Computed values

1. orthorhombic ordered In<sub>0.5</sub>Al<sub>0.5</sub>N (space group Pna2<sub>1</sub>): PBE volume 13.2 A^3/atom
2. KFeTe2 (space group C2/c), Ni substituting for Fe, under +3% of biaxial strain in the (010) plane, 1 in 8: r2SCAN (remark: doubtful: it includes the strain energy of another functional's geometry) substitutional energy 0.60 eV
3. cubic Bi1 Sb3 Y4 (space group Pm-3m): MACE-MPA-0 (machine-learned potential) B<sub>0</sub> 57 GPa
4. trigonal S1 Se2 Te1 Zn4 (space group P3m1), (11-20) face, 4.1 Å film: r2SCAN+rVV10 CBM depth below vacuum 3.03 eV
5. cubic C3 Si5 (space group P-43m), neutral vacancy on the Si sublattice (V<sub>Si</sub>) (next to 4 Si), 32-atom cell, Si-rich: r2SCAN (remark: doubtful) formation enthalpy 2.04 eV
6. monoclinic Ge2 Se1 Sn2 Te3 (space group Cm): MACE-MPA-0 (machine-learned potential) (remark: doubtful: the cell and its end members may not have kept one structure) energy relative to the composition-weighted average of SnGeTe<sub>2</sub> and SnGeSe<sub>2</sub> in their Cm forms 2.099 meV/atom
7. monoclinic C1 N1 Ti2 (space group C2/m), (010) face, 7.5 Å film: PBEsol work function φ 3.65 eV
8. CuAlO2 (space group Pna21): PBEsol formation energy from the elements -1.95 eV atom⁻¹
9. sanmartinite (ZnWO<sub>4</sub>), substitutional P on the O site (P<sub>O</sub>) (2-fold site), 1 in 16: r2SCAN+rVV10 (remark: doubtful: it includes the strain energy of another functional's geometry) substitutional energy 6.61 eV
10. hexagonal Mo1 Se4 Ta1 (space group P-6m2), neutral Mo on the Ta site (Mo<sub>Ta</sub>), 24-atom cell, from the pure elements: rev-vdW-DF2 (remark: doubtful: it includes the strain energy of another functional's geometry) formation enthalpy 0.35 eV
11. rhombohedral Bi2 Ge1 I2 (space group R-3m), 2D slab, 2 layers: LDA (remark: doubtful) D(E) averaged from about 0.2 eV below to about 0.2 eV above E<sub>F</sub> 0.032 states/eV per atom
12. FeB-type MnB: MACE-MPA-0 (machine-learned potential) volume 8.0 A^3/atom [experiment: volume = 8.59 Å³/atom (300 K, diffraction)]